## Al3ZnIr4 (space group Pmmm)
a learned potential, at 300 K with vibrations, on a structure that the potential relaxed and DFT didn't results
MLIP atomic volume at 300 K with phonon contributions: 13.40 Å³ per atom

## Ba2AsCl (space group R-3m)
r2SCAN+rVV10 results
cell volume per atom: 35.9 Å³ per atom

## Ag5Zn4Al (space group P4/mmm)
DFT-r2SCAN results
enthalpy of formation: -0.03 eV atom⁻¹

## CoFe8 (space group I4/mmm)
r2SCAN+DMFT at 600 K with a fixed double counting results
share of the density of states projected onto magnetic ions at the poorer gap edge in dynamical mean-field theory (0 if there is no gap or a wide band sets it): 0.00 %
DMFT average long-lived local moment per Fe atom: 1.84 Bohr magnetons

## NiSc2Si (space group Amm2)
DFT-r2SCAN results
enthalpy of formation: -0.68 eV atom⁻¹

## Zr5ZnSn3 (space group P63/mcm), (11-20) surface
DFT-r2SCAN results
surface energy γ: 1.67 J m⁻²

## Ru7Co (space group P-6m2), spin polarisation off
DFT-r2SCAN results
shear modulus G: 181 GPa
tensile modulus: 459 GPa

## Sn3Te2S (space group P-3m1)
r2SCAN+rVV10 results
shear modulus G: 31 GPa
tensile modulus: 78 GPa

## NaCl (table salt) (space group P63/mmc)
DFT-r2SCAN results
shear modulus G: 6 GPa
tensile modulus: 16 GPa
expt.: NaCl (Fm-3m): shear modulus 14.7 GPa (polycrystal, 98% dense), Young's modulus 40 GPa (polycrystal, hot forged)

## Sm4Cd3 (space group R-3)
DFT-r2SCAN results
enthalpy of formation: -0.29 eV atom⁻¹

## AuNb (space group Cmme)
DFT-r2SCAN results
enthalpy of formation: -0.14 eV atom⁻¹

## Mg14AlBi (space group P-6m2)
DFT (LDA) results
net magnetization: 0.00 μB per atom

## WNbKO6 (space group Ima2)
r2SCAN+rVV10 results
cell volume per atom: 15.6 Å³ per atom

## VGe2 (vanadium digermanide) (space group P6222), (11-20) slab
DFT-r2SCAN results
surface energy γ: 1.29 J m⁻²

## CaSbO2Cl(100) (space group P21/m)
r2SCAN+rVV10 results
surface energy γ: 0.42 J m⁻²

## Fe3Co4Si (space group I4/mmm), (116) surface
DFT-r2SCAN results
surface energy γ: 2.68 J m⁻²

## Pb3SrS4 (space group R-3m)
r2SCAN+rVV10 results
cell volume per atom: 26.6 Å³ per atom

## Ca4As2S (space group I-42d)
DFT-HSE06 results
calculated VBM–CBM gap: 2.37 eV

## KGe2N3 (space group Cmc21)
r2SCAN+rVV10 results
net magnetization: 0.00 μB per atom

## D022 Ga3Ta(101)
DFT-r2SCAN results
electron work function: 4.35 eV

## SnSc2Sb (space group R-3m)
optB86b-vdW results
calculated VBM–CBM gap: 0.00 eV

## NiAg3F6 (space group P21/c)
r2SCAN+U results
bulk elastic modulus: 78 GPa

## BPS4 (boron thiophosphate) (space group I222)
DFT-HSE06 results
calculated Eg (direct): 3.27 eV
expt.: BPS4 (alloy, Ibam): band gap 3.3 eV (UV-vis-NIR spectroscopy)

## Fe4CaB4 (space group P42/n)
DFT-r2SCAN results
maximum local moment m_max: 1.82 Bohr magnetons
volume magnetization μ0M: 0.00 T
magnitude of the spin polarization at the Fermi level: 0.00 %
ferromagnetic stabilization energy relative to the lowest competing magnetic order: -99 meV per magnetic atom

## Mo3Ir (space group Pm-3n), (211) surface
DFT (LDA) results
electron work function: 4.79 eV

## ilmenite-type VCuO3 (space group R-3)
DFT-HSE06 results
calculated VBM–CBM gap: 1.45 eV

## PtFe4 (space group I4/m)
r2SCAN+DMFT at 600 K with a fixed double counting, paramagnetic results
DMFT-calculated electronic gap of the paramagnet: 0.0 eV
largest DMFT instantaneous on-site magnetic moment (z component): 2.53 Bohr magnetons
largest long-lived local moment along one axis in paramagnetic DMFT: 2.14 Bohr magnetons

## Cs3SbH2 (space group P-1)
DFT-HSE06 results
calculated Eg (direct): 2.13 eV

## Pb2TiZr3N2 (space group P3m1)
DFT-r2SCAN results
cell volume per atom: 17.3 Å³ per atom

## SO2 (sulfur(IV) oxide) (space group Aea2)
r2SCAN+D4 results
net magnetization: 0.00 μB per atom

## V4Bi6BaO20(-211) (space group P-1)
DFT-r2SCAN results
remark: perhaps lowered by a distortion
surface energy γ: 0.47 J m⁻²

## cubic V2AlO4
DFT-r2SCAN results
bulk elastic modulus: 217 GPa